First-principles data

AlIn2NSb2 [P3m1], P = 6 GPa by r2SCAN+rVV10 → volume 23.6 Å³ per atom
In5Ga2P5As2 [R3m], at 2 GPa by PET-OMat-S (machine-learned potential) → volume 24.9 Å³ per atom
Ag2CaGe2 [I4/mmm], +1% [110] uniaxial strain by OFR2 → volume 19.9 Å³ per atom; vs measured: unstrained Ag2CaGe2 (I4/mmm): volume 20.49 Å³/atom (diffraction)
RuLaBa2O6 [R-3], +2% [11-20] uniaxial strain by DFT-PBEsol (remark: not the ground state) → volume 15.4 Å³ per atom; vs measured: unstrained RuLaBa2O6 (P-1): volume 15.59 Å³/atom (diffraction)
AlLaSe2 [Pmn21] by TM → volume 23.6 Å³ per atom
AlGa2Zr [I-4m2] by SCAN → volume 17.1 Å³ per atom
NbAs2 [C2/m], +1% biaxial strain in the (001) plane by optB86b-vdW → volume 18.4 Å³ per atom; vs measured: unstrained NbAs2 (C2/m): volume 18.01 Å³/atom (295 K, diffraction)
ordered Ga0.5Al0.5P [P3m1], +3% [11-20] uniaxial strain by DFT-PBEsol → volume 20.6 Å³ per atom
In4AsPSb2 [I-4] by optB88-vdW → volume 32.4 Å³ per atom
Pt3O8 [R-3] by vdW-DF2 → volume 11.6 Å³ per atom
NiTiSi4 [P4/mmm] by r2SCAN+rVV10 → volume 14.5 Å³ per atom
In2Al3As5 [I-4m2], at 1 GPa by DFT-PBEsol → volume 24.4 Å³ per atom
Sr2RbCsP2 [P4mm] by PET-MAD-S 1.6 (machine-learned potential) → volume 38.2 Å³ per atom
Ni4RhFe [Amm2] by DFT-PBEsol → volume 11.2 Å³ per atom
Rh3Pt3Au2Zn4 [I4/mmm], -1.6% uniaxial strain along [001] by DFT (r2SCAN) → volume 14.5 Å³ per atom
ordered Hf0.25Zr0.75Cl2 [R3m] by BEEF-vdW → volume 22.7 Å³ per atom